ordered LiZnAs0.5P0.5 (space group Cm), -1.2% uniaxial strain along [100] by r²SCAN => total energy per atom referenced to zero strain 0.784 meV atom⁻¹, uniaxial stress (+ tensile, − compressive) -1.333 GPa
HfPtAl (space group P63/mmc), on the lattice of TiPtAl by MS0 => density of states N(E) averaged over approximately EF ± 0.2 eV 0.456 states/eV per atom
ordered SnS0.4Se0.2Te0.4 (space group C2/m) by GGA-PBEsol => lowest zone-center optical phonon frequency (negative if imaginary) -26.52 cm-1
TaNbTi (space group Imma) by GGA-PBEsol (remark: without LO-TO splitting) => highest optical phonon frequency at Γ 369 cm-1
BaSrAgBi (space group F-43m) by GGA-PBEsol => formation energy -0.65 eV atom⁻¹
Zr3Pd4Bi2As2 (space group I-42m) by GW (G0W0@r2SCAN) => theoretical electronic band gap 0.50 eV
BaBi2O6 (space group P-31m) by GGA-PBEsol => mean clamped-ion dielectric constant 4.386, lattice thermal conductivity (κxx + κyy + κzz)/3 at 300 K 3.548 W/m·K, κph(300 K) perpendicular to the c axis 4.144 W/m·K, lattice thermal conductivity in the c direction at 300 K 2.356 W/m·K, average lattice thermal conductivity of the isotopically pure crystal at 300 K 3.553 W/m·K, long-wavelength index of refraction (isotropic average) 2.094
Mn3Si (space group P4/mmm) by GGA-PBEsol => cell volume per atom 10.6 Å³ per atom; vs observed: Mn3Si (Fm-3m): volume 11.71 Å³/atom (diffraction)
Au3AsTe4 (space group I-42m), +2.25% biaxial strain in the (001) plane by GGA-PBEsol => density of states N(E) averaged over approximately EF ± 0.2 eV 0.457 states/eV per atom, total energy per atom referenced to zero strain 3.284 meV atom⁻¹, average in-plane stress (tensile positive) 0.787 GPa
Nb2GaC MAX phase (space group P63/mmc), +1.6% biaxial strain in the (10-10) plane by r²SCAN => density of states N(E) averaged over approximately EF ± 0.2 eV 0.426 states/eV per atom, total energy per atom referenced to zero strain 7.764 meV atom⁻¹, average in-plane stress (tensile positive) 5.401 GPa
K3TeO4Cl (space group P-43m) by HSE06 => formation energy -1.55 eV atom⁻¹
La2AuSi3 (space group P-6m2) by r²SCAN => room-temperature resistivity 49.0 micro-ohm cm
TiSiC2 (space group P-4m2), at 5 GPa by GGA-PBEsol => theoretical smallest valence-to-conduction band gap at the same k-point 0.355 eV
Mo2Al3 (space group P4/m) by GGA-PBEsol => room-temperature resistivity 31.1 micro-ohm cm
hexagonal-diamond Ge (space group P63/mmc), +1.5% shear strain between [0001] and [11-20] by GFN1-xTB (tight binding) => lowest zone-center optical phonon frequency (negative if imaginary) 48.62 cm-1
Li2HfN2 (space group P-3m1) by GGA-PBEsol => lowest zone-center optical phonon frequency (negative if imaginary) 207.1 cm-1, lattice thermal conductivity (κxx + κyy + κzz)/3 at 300 K 14.68 W/m·K, κph(300 K) perpendicular to the c axis 18.63 W/m·K, lattice thermal conductivity in the c direction at 300 K 6.788 W/m·K, average lattice thermal conductivity of the isotopically pure crystal at 300 K 14.91 W/m·K